Simulation summary

With AM05, we obtain for Hf$_{2}$S (dihafnium sulfide) (P6$_{3}$/mmc, hexagonal) a N(E) within ~0.2 eV of E$_{F}$ of 0.456 states/eV per atom.
With AM05, we obtain for Mo$_{2}$SiP (P4mm, tetragonal) a N(E) within ~0.2 eV of E$_{F}$ of 0.370 states/eV per atom and a ⟨v$_{F}$⟩ of 5.037 10⁵ m/s.
With DFT (PBEsol), we obtain for Zn$_{3}$Pd$_{2}$Sc (P6/mmm, hexagonal) a N(E) within ~0.2 eV of E$_{F}$ of 0.579 states/eV per atom, a shear modulus (VRH average) of 48.66 GPa, a VRH Young's modulus of 129.6 GPa, an elastic tensor component C$_{11}$ of 182.9 GPa, an elastic tensor component C$_{12}$ of 94.84 GPa and an elastic tensor component C$_{13}$ of 90.89 GPa.
Calculations on ordered LaTa$_{0.5}$Nb$_{1.5}$Au$_{2}$ (C222, orthorhombic) with HSE06 hybrid DFT yield a N(E) within ~0.2 eV of E$_{F}$ of 1.009 states/eV per atom.
Calculations on Al$_{2}$Co$_{3}$V (P4/mmm, tetragonal) (+1.2% uniaxial strain parallel to [001]) with HSE06 hybrid DFT yield a N(E) within ~0.2 eV of E$_{F}$ of 0.345 states/eV per atom, a degree of spin polarisation around E$_{F}$ of 38.35 % and a largest local magnetic moment (spin contribution) of 1.555 μB.
With DFT-LDA, we obtain for AlCu$_{3}$NbTi (Amm2, orthorhombic) a N(E) within ~0.2 eV of E$_{F}$ of 0.844 states/eV per atom.
With GFN1-xTB (tight binding), we obtain for ZrSe (P4/nmm, tetragonal) (remark: doubtful: it relaxed to a cell whose proportions differ from the given one's by over 8%) a N(E) within ~0.2 eV of E$_{F}$ of 5.054 states/eV per atom and a ⟨v$_{F}$⟩ of 0.638 10⁵ m/s.
In experiments on Ag (Fm-3m), the plasma energy is 9.01 eV (Drude fit by eye to infrared optical constants). Calculations on fcc silver with r2SCAN meta-GGA yield a N(E) within ~0.2 eV of E$_{F}$ of 0.257 states/eV per atom, a ⟨v$_{F}$⟩ of 14.73 10⁵ m/s, an unscreened plasma energy averaged over polarisation directions of 9.341 eV and a ρ$_{0λ}$ averaged over transport directions of 8.483 10⁻¹⁶ Ω m².
With WC, we obtain for In$_{5}$RuY (P4/mmm, tetragonal) a N(E) within ~0.2 eV of E$_{F}$ of 0.393 states/eV per atom.
With HSE03+SOC, we obtain for V$_{4}$C (I4$_{1}$/amd, tetragonal) a N(E) within ~0.2 eV of E$_{F}$ of 0.378 states/eV per atom.
With WC, we obtain for Ca2La4Sn2PN (I4/mmm) a N(E) within ~0.2 eV of E$_{F}$ of 0.549 states/eV per atom.
Calculations on GeSc$_{2}$SeTe$_{3}$ (R3m, rhombohedral) with SCAN yield a N(E) within ~0.2 eV of E$_{F}$ of 0.106 states/eV per atom.
With GAM, we obtain for Cu$_{6}$NiRh (P4/mmm, tetragonal) a N(E) within ~0.2 eV of E$_{F}$ of 0.739 states/eV per atom.
With DFT-LDA, we obtain for MoSbBi (I4/mmm, tetragonal) a N(E) within ~0.2 eV of E$_{F}$ of 0.575 states/eV per atom.
With AM05, we obtain for IrPd$_{5}$Mo$_{2}$ (Amm2, orthorhombic) (shear strain of +3.38% between the [100] and [001] directions) a N(E) within ~0.2 eV of E$_{F}$ of 0.774 states/eV per atom, an elastic strain energy of 4.210 meV atom⁻¹ and a σ$_{shear}$ of 2.766 GPa.
Calculations on B19 PdTi (Pmma, orthorhombic) with rev-vdW-DF2 yield a N(E) within ~0.2 eV of E$_{F}$ of 1.188 states/eV per atom and a ⟨v$_{F}$⟩ of 2.927 10⁵ m/s.